First-principles data

formula	symmetry	case	method	remark	result	experiment
wurtzite InAs	P63mc	-	PET-OMAD-S (machine-learned potential)	without LO-TO splitting	highest optical phonon frequency at Γ 210 cm⁻¹	InAs (P63mc): highest zone-centre phonon = 217.2 cm⁻¹ (nanostructure, 78 K, Raman scattering)
brucite (MgH2O2)	-	+1% (0001) biaxial strain	PET-OMat-S+D3(BJ) (machine-learned potential)	-	energy difference ΔE with respect to the unstrained lattice 1.002 meV per atom; mean in-plane stress σ_∥ (positive = tensile) 1.988 GPa	-
PtS	P42/mmc	-	PBEsol	-	average electron effective mass 1.11 m₀	-
cubic boron monoarsenide	F-43m, cubic	pressurized to 3 GPa	HSE06@PBE	-	computed smallest direct gap 4.124 eV	BAs (zinc blende, F-43m) at ambient pressure: smallest direct gap = 4.12 eV (300 K, spectroscopic ellipsometry)